Simulation summary

## AgF₆Si [P1̄, No. 2]
PW91 results
density of electronic states g(E) within roughly 0.2 eV on either side of the Fermi level: 0.673 states/eV per atom

## HfLaLiO₆Ti [F4̄3m, No. 216], at p = 10 GPa
r²SCAN results
conduction-band effective mass: 0.63 m_0

## GaZn₂Zr [P4/mmm, No. 123]
GGA-PBEsol results
C13: 70.15 GPa
C33: 189.3 GPa
C44: 81.44 GPa
polycrystalline Poisson's ratio ν (Hill average): 0.235
longitudinal acoustic velocity (polycrystalline average): 5.326 km s⁻¹
S-wave velocity of the polycrystalline material: 3.136 km s⁻¹

## MoS₂Se₂W [P6̄m2, No. 187], +1.5% [11̄00] uniaxial strain, lateral dimensions fixed
PBE+D3(BJ) results
remark: doubtful
static relative permittivity: 13.3

## SeTeZn₂ [R3m, No. 160], uniaxially strained by -1% along [0001]
CHGNet 0.3.0 (machine-learned potential) results
cell volume per atom: 26.6 Å3/atom

## MoSeTe, sheet, +0.75% uniaxial strain in its plane, at right angles to a shortest lattice vector
Stillinger-Weber (force field) results
lowest optical-branch frequency at the BZ center (negative for an imaginary mode): 136.4 cm^-1

## CdMnTe₂ [R3m, No. 160]
GGA-PBEsol results
remark: not the ground state
heat of formation: -0.13 eV/atom

## rocksalt tin(II) selenide [Fm3̄m, No. 225]
PET-OMAD-S (machine-learned potential) results
cell volume per atom: 26.3 Å3/atom
experiment: volume 27.27 Å³/atom (diffraction)

## BInN₂ [P3m1, No. 156]
GGA-PBEsol results
remark: doubtful: the cell is unstable against strain in DFT
C11: 30.77 GPa
C12: 330.4 GPa
C13: 110.0 GPa
C33: 563.4 GPa
C44: 48.99 GPa

## Sb [Fm-3m]
GGA-PBEsol results
cell volume per atom: 26.2 Å3/atom
experiment: volume 24.49 Å³/atom (diffraction)

## MgZn5O6 [Cm], -2.25% biaxial strain in the (001) plane
rigid-ion Morse (force field) results
elastic strain energy: 6.425 meV atom⁻¹
mean biaxial stress (tension positive): -3.974 GPa

## Mo₂Se₃Te [Pmm2, No. 25], under biaxial strain of -0.75% in the (010) plane
PBE+D3(BJ) results
hole effective mass (harmonic mean over directions): 0.732 m_0
elastic strain energy: 1.598 meV atom⁻¹
mean biaxial stress (tension positive): -1.536 GPa